Calculated properties

[PET-OMAD-S (machine-learned potential)] ordered Ge0.4Sn0.6 (Imma, #74): cell volume per atom = 29.8 Å³/atom
[SG4] MoP2 (C2/m): computed band gap = 0.00 eV; vs measured: MoP2 (orthorhombic Cmc21): band gap 0 eV (metallic, no gap)
[SevenNet-0 (machine-learned potential)] Ti2FeSn3 (Cmmm, #65) (remark: not the ground state): formation energy per atom = -0.26 eV atom⁻¹
[TM] RuZn2Al6 (P-62m, #189): near-Fermi-level density of states (DOS, window half-width ≈ 0.2 eV) = 0.369 states/eV per atom
[r2SCAN] Sn2MnO4 (P4_2/mbc, #135) (remark: not the ground state): cell volume per atom = 14.5 Å³/atom
[r2SCAN+SOC] IrAl3 (Cmcm, #63): near-Fermi-level density of states (DOS, window half-width ≈ 0.2 eV) = 0.206 states/eV per atom
[rVV10] ZnPbBr4 (P2/m, #10): cell volume per atom = 30.5 Å³/atom
[OFR2] NbSi3C4 (R3m): near-Fermi-level density of states (DOS, window half-width ≈ 0.2 eV) = 0.378 states/eV per atom
[r2SCAN] ordered Li3As0.5Sb0.5 (P-6m2, #187): computed direct gap E_g,dir = 2.160 eV
[r2SCAN] ZnSbO2I (P2_1/m, #11) (remark: doubtful: it relaxed to a cell whose proportions differ from the given one's by over 8%): transverse elastic wave velocity in the polycrystal = 1.639 km/s, Debye characteristic temperature from elastic data = 194.1 K
[LDA] TiOsGa2 (F-43m, #216): computed band gap = 0.00 eV
[HSE06] AgAlSiS4 (I-4, #82): computed direct gap E_g,dir = 4.265 eV
[r2SCAN] AgGeTaO5 (C2/c, #15): lowest optical phonon frequency at Γ (imaginary shown as negative) = 18.13 1/cm, average high-frequency dielectric constant = 4.293, directionally averaged long-wavelength refractive index = 2.072
[r2SCAN+rVV10] Ru2CoAl4 (R-3m, #166): cell volume per atom = 14.0 Å³/atom
[HSE06] YSF (Pnma, #62), (001) biaxial strain, ε = -1%: computed direct gap E_g,dir = 4.547 eV
[HSE06] InGa3Al2N6 (Pmm2, #25): computed direct gap E_g,dir = 2.681 eV
[r2SCAN] Zr2Ru3GeSi3 (Amm2, #38): computed band gap = 0.00 eV
[PBEsol] PbCaF4 (I41/amd) (remark: without LO-TO splitting): highest optical phonon frequency at Γ = 356 1/cm
[HSE06] Ir2CuZn5 (I4/mmm): computed band gap = 0.00 eV
[r2SCAN+SOC] BeAgAuSiS4 (I-4, #82): computed band gap = 2.05 eV
[HSE12] GaAlS2Se (Cm), +0.5% biaxial strain in the (100) plane: lowest optical phonon frequency at Γ (imaginary shown as negative) = 90.88 1/cm
[HSE06] Zr2Co3Al (R-3m): formation energy per atom = -0.09 eV atom⁻¹
[HSE06] ZrNiCu (I4mm, #107): formation energy per atom = -0.29 eV atom⁻¹
[PET-OMAD-S (machine-learned potential)] ScNi2Si2 (Fmmm, #69): G_Hill = 56.20 GPa, Hill-averaged Young's modulus = 149.6 GPa, Hill-averaged Poisson ratio = 0.331, longitudinal sound velocity v_l (polycrystalline) = 6.444 km/s, transverse elastic wave velocity in the polycrystal = 3.240 km/s, Debye characteristic temperature from elastic data = 453.7 K
[PBEsol] EuCuCoP2 (I-4m2): net magnetization = 1.29 μB/atom
[rVV10] Hf2Sn3S4Se6 (P3m1, #156): computed direct gap E_g,dir = 0.868 eV
[PBEsol] WRu2Ir (P4/mmm): computed band gap = 0.00 eV
[r2SCAN] 2H-SiC (P63mc), +1.5% shear strain between [1-100] and [0001]: mean NN distance = 1.879 Å, shortest C–neighbor distance in the first coordination shell = 1.878 Å, distance from carbon to the furthest atom in its first coordination sphere = 1.897 Å
[PBEsol+SOC] Ni2GeO4 (Fd-3m, #227), (001) biaxial strain, ε = +2%: largest on-site spin moment = 1.546 Bohr magnetons, largest absolute orbital contribution to an atom's magnetic moment = 0.153 Bohr magnetons; vs measured: unstrained Ni2GeO4 (spinel, Fd-3m): ordered moment 2.2 μB (for Ni, neutron diffraction)
[TM] CaMg2Al2 (I4/mmm, #139): formation energy per atom = -0.06 eV atom⁻¹
[SCAN] cubic perovskite RbCaH3: cell volume per atom = 18.4 Å³/atom; vs measured: volume 18.80 Å³/atom (diffraction)
[MACE-MPA-0 (machine-learned potential)] ordered ScSe0.5Te0.5 (P6_3/mmc, #194): K_0 = 67 GPa